First-principles data

According to PBEsol, the (110) face of half-Heusler NiZnSb (8.3 Å thin film) has a WF of 4.7 eV.

At the PBE level, the (010) surface of HfTaSi [Ima2] (9.5 Å film) shows a WF of 3.5 eV.

According to revPBE, the (110) surface of rock-salt InP [Fm-3m] (7.7 Å film) has a WF of 4.7 eV. As measured, InP (F-43m) has a work function of 4.45 eV (single crystal, (110) face, n-type surface).

At the PBE level, the (010) face of ScMnNi₂P₂ [Pmc2₁] (20.6 Å thin film) shows a WF of 2.7 eV.

At the r2SCAN level, the (112̄0) face of ZrTiN₂ [R3̄m] (7.8 Å thin film) shows a WF of 2.9 eV.

According to r2SCAN, a sheet of MoVS4 [Pmma] (1 layer) has a WF of 6.1 eV.

According to PBE, the (001) surface of FeB-type TiSi [Pnma] (9.9 Å film) has a WF of 4.1 eV.

According to PBE, the (0001) surface of Lu [P63/mmc] (21.9 Å film) has a WF of 3.4 eV. Experiment gives Lu (hcp, P63/mmc) a work function of 3.3 eV.

According to PBE, a neutral S vacancy in a sheet of NbS₂ (niobium disulfide) (simulation box of 36 atoms) has a WF of 5.9 eV.

According to LDA, the (101̄0) face of MgZn2-type BaMg₂ (16.8 Å thin film) has a WF of 2.6 eV.

According to PBEsol, the (010) face of ZrP₂ (zirconium diphosphide) [Pnma] (3.5 Å thin film) has a WF of 4.5 eV.

At the PBE+D3(BJ) level, the (10-10) surface of NiAs-type SnCu [P63/mmc] (3.5 Å film) shows a WF of 4.2 eV.

According to r2SCAN, the (010) face of ThReB₄ [Cmmm] (9.5 Å thin film) has a WF of 3.1 eV.

At the r2SCAN level, the (100) surface of PtPdSi2 [Pmn21] (5.4 Å film) shows a WF of 4.8 eV.

According to PBE, the (100) face of PdNiSi₂ [Pmn2₁] (10.2 Å thin film) has a WF of 4.7 eV.

At the PBEsol level, the (112̄0) face of CoPtSi₄ [R3̄m] (5.8 Å thin film) shows a WF of 4.9 eV.

According to PBE, a two-dimensional crystal of MoReS₂Te₂ [Cm] (N = 2 layers) (remark: doubtful) has a WF of 3.8 eV.

According to LDA, the (112̄0) face of TiS (titanium monosulfide) [P6̄m2] (9.8 Å thin film) has a WF of 3.7 eV.

At the LDA level, the (100) face of RuIr₅ [C2/m] (4.4 Å thin film) shows a WF of 5.7 eV.

According to LDA, the (110) face of Cu (copper) (5.0 Å thin film) has a WF of 4.8 eV. In experiments on it, the work function is 4.48 eV (single crystal, (110) face, photoelectric yield).

According to PBEsol, the (100) face of NbAsP [C2/m] (16.1 Å thin film) has a WF of 4.7 eV.

At the PBE level, the (001) face of B20-type manganese monogermanide (4.8 Å thin film) shows a WF of 4.5 eV.

According to PBE+D4, the (112̄0) face of Al₂CS [R3̄m] (4.8 Å thin film) has a WF of 4.1 eV.

At the PBEsol level, the (11-20) surface of Ga2AuBi3 [P6/mmm] (5.4 Å film) shows a WF of 4.0 eV.

At the PBEsol level, the (010) surface of Pt2AuAg [C2/m] (5.6 Å film) shows a WF of 5.1 eV.

At the PBEsol level, the (11-20) surface of HfLiGa [P-6m2] (4.4 Å film) shows a WF of 3.3 eV.

At the PBEsol level, the (100) surface of CaRuO3 [Pnma] (8.3 Å film) shows a WF of 4.5 eV.

According to PBE+D3(BJ), the (101̄0) face of δ-AuSn [P6₃/mmc] (3.8 Å thin film) has a WF of 4.3 eV.

According to PBEsol, the (001) face of ZrGe₂ (zirconium digermanide) [Cmcm] (5.7 Å thin film) has a WF of 4.2 eV.

According to RPBE, the (10-10) surface of PtCuSn2 [P-3m1] (10.6 Å film) has a WF of 4.1 eV.

According to PBEsol, a two-dimensional crystal of C (carbon) (remark: doubtful) has a WF of 4.3 eV.

At the PW91 level, the (100) surface of HfNi2Si2 [I4/mmm] (5.6 Å film) shows a WF of 4.6 eV.